When orthorhombic niobium diselenide [Cmcm, orthorhombic] is calculated with rev-vdW-DF2, the V/N is 22.1 A^3/atom. As measured, NbSe2 (P-6m2) has a volume of 21.56 Å³/atom (diffraction).
We ran SevenNet-l3i5 (machine-learned potential) on cubic Cd₆SnO₈ [Fm3̄m, cubic] and found that its V/N is 14.4 A^3/atom.
When orthorhombic Ti₂W₁₀AlCu₃ [Fmm2, orthorhombic] is calculated with r²SCAN, the V/N is 15.0 A^3/atom.
When monoclinic lithium metaplumbate [C2/c, monoclinic] is calculated with GGA-PBEsol, the V/N is 10.7 A^3/atom.
When HfTe [I41md] is calculated with mBEEF, the V/N is 22.6 A^3/atom.
When hexagonal ScZn₂ [P6₃/mmc, hexagonal] is calculated with PET-OMAD-S (machine-learned potential), the V/N is 16.2 A^3/atom.
When rhombohedral YInSe₂ [R3m, rhombohedral] is calculated with HSE06, the V/N is 28.9 A^3/atom.
We ran MACE-MPA-0+D3(BJ) (machine-learned potential) on Ca4AlGa3O10 [C2] and found that its V/N is 12.0 A^3/atom.
When orthorhombic Sc₃As₂Se [Immm, orthorhombic] is calculated with PET-OMat-S (machine-learned potential), the V/N is 20.6 A^3/atom.
When rhombohedral Ta₂WB₆ [R3̄m, rhombohedral] is calculated with WC, the V/N is 9.0 A^3/atom.
We ran GAM on AuIn2 [I4/mcm] and found that its V/N is 24.0 A^3/atom. In experiments on AuIn2 (Fm-3m), the volume is 22.91 Å³/atom (diffraction).
When TaNb3Fe12 [Im-3m] is calculated with SevenNet-0 (machine-learned potential), the V/N is 13.0 A^3/atom.
When rhombohedral Mo₃RuGe₄ [R3, rhombohedral] is calculated with r²SCAN, the V/N is 15.1 A^3/atom.
We ran GGA-PBEsol on hexagonal Mn₂Fe₅Co [P6̄m2, hexagonal] and found that its V/N is 9.9 A^3/atom.
We ran r²SCAN on rhombohedral Y₃C₂ [R3̄m, rhombohedral] and found that its V/N is 21.5 A^3/atom.
We ran GGA-PBEsol on Hf4ZrC2N3 [C2/m] and found that its V/N is 11.8 A^3/atom.